Simulation summary

Calculations on ordered CdAs0.5P1.5 (C2) with LDA yield a calculated width of the largest electronic gap close to E_F of 0.445 eV and a calculated HOMO-LUMO gap of 0.445 eV.

With HSE06@PBE, we obtain for the neutral V_O defect (next to 1 Al and 3 Ga) in beta-GaAlO3 (supercell of 30 atoms) a calculated width of the largest electronic gap close to E_F of 3.605 eV and a calculated HOMO-LUMO gap of 3.605 eV. In the lab, GaAlO3 (alloy, R-3c) shows a band gap of 6.45 eV (film, XPS energy-loss onset).

With HSE06+D3(BJ), we obtain for the neutral V_P defect (site 1 of 2) in α-CdP2 (supercell of 24 atoms) a calculated width of the largest electronic gap close to E_F of 0.661 eV, a calculated HOMO-LUMO gap of 0.550 eV, a net spin magnetic moment per cell of 1 Bohr magnetons and a maximum local spin moment of 0.219 Bohr magnetons. In experiments on undoped CdP2 (P43212), the band gap is 2.02 eV (single crystal, 293 K).

Calculations on P substituting for Se (site 5 of 5) in Ge8S2Se5Te (Pm) (10% P) with rev-vdW-DF2 yield a calculated width of the largest electronic gap close to E_F of 0.362 eV and a calculated HOMO-LUMO gap of 0.000 eV.

Calculations on the neutral V_Li defect in ferroelectric LiTaO3 (R3c) (supercell of 40 atoms) with r²SCAN yield a calculated width of the largest electronic gap close to E_F of 3.946 eV and a calculated HOMO-LUMO gap of 0.000 eV. When undoped LiTaO3 (R3c) is measured, the band gap is 4.8 eV.

Calculations on vacancy-ordered double perovskite Rb2SnBr6 with LDA yield a calculated width of the largest electronic gap close to E_F of 1.818 eV and a calculated HOMO-LUMO gap of 1.070 eV.

Calculations on ordered Ge0.8Si0.2 (C2/m) with LDA yield a calculated width of the largest electronic gap close to E_F of 0.326 eV and a calculated HOMO-LUMO gap of 0.326 eV. When Ge0.8Si0.2 (alloy, Fd-3m) is measured, the band gap is 0.86 eV (single crystal).

With r2SCAN0+D4, we obtain for In5BN6 (Cm) a calculated width of the largest electronic gap close to E_F of 1.530 eV and a calculated HOMO-LUMO gap of 1.530 eV.